Computed values

Formula & Space group & Case & measured & Theory & Remark & Result \\
\hline
AsGePZn & Cc & - & - & r²SCAN+rVV10 & - & density 4.84 g/cm³; energy above competing phases 3 meV/atom; cohesive energy 3.33 eV/atom \\
Fe2Al13 & P-1 & - & - & r2SCAN & - & magnetic moment 0.0 μB per atom \\
Cd2In2Se5 & R3m & - & - & r²SCAN+rVV10 & - & volume 28 Å³ per atom \\
AsFMgSr & P4/nmm & - & - & an optimally tuned hybrid with spin-orbit coupling & - & theoretical band gap 2.5 eV \\
NdSbZr & I4/mmm & - & - & r2SCAN & - & formation energy -0.9 eV per atom \\
Fe$_{3}$GeSn & R-3m & - & - & r2SCAN & - & bulk modulus 96 GPa \\
N$_{4}$Sm$_{3}$Th & Cmmm & - & - & r2SCAN & - & volume 16 Å³ per atom \\
Ca12V7ReO32 & P1 & - & - & HSE06 & - & theoretical band gap 2.1 eV \\
chalcopyrite As$_{2}$GeMg & - & - & - & DD-RSH-CAM & - & theoretical band gap by DD-RSH-CAM 1.69 eV \\
B$_{4}$MoSc & Immm & - & - & PBEsol & - & volume 9 Å³ per atom \\
Ga$_{2}$SnTe & I-42d & temperature: 300, doping: 20 & - & r2SCAN & - & complexity factor with 10²⁰ electrons per cm³ at 300 K 7.5; ratio of the best axis's peak power factor with electrons at 300 K to the worst axis's at that doping 1.1; complexity factor with 10²⁰ holes per cm³ at 300 K 1.7; ratio of the best axis's peak power factor with holes at 300 K to the worst axis's at that doping 1.1 \\
γ-O$_{2}$Te & - & - & volume 15.23 Å³/atom (diffraction) & r2SCAN & - & volume 16 Å³ per atom \\
Mn6CuGeN2 & P4/mmm & - & - & r2SCAN & the magnetic order is undecided & largest atomic moment 3.24 μB; magnetisation 0.01 T; size of the spin polarisation at Fermi level 17 %; lead of parallel spins over the best other order -64 meV per magnetic atom \\
In$_{8}$Se & I4/mmm & - & - & r²SCAN+rVV10 & - & magnetic moment 0.0 μB per atom \\
Al$_{4}$FeMn & P4/mmm & without spin polarization & - & r2SCAN & - & shear modulus 71 GPa; Young's modulus 186 GPa \\
AlCa$_{2}$Pd$_{2}$ & C2/c & element: Pd, temperature: 1000, vacancies: 2 & - & PET-MAD, by classical dynamics & an upper limit & log10 of Pd's tracer diffusion coefficient (or its upper limit) at 1000 K with 2% of its sites empty, in dynamics under a universal potential -8.39 cm²/s \\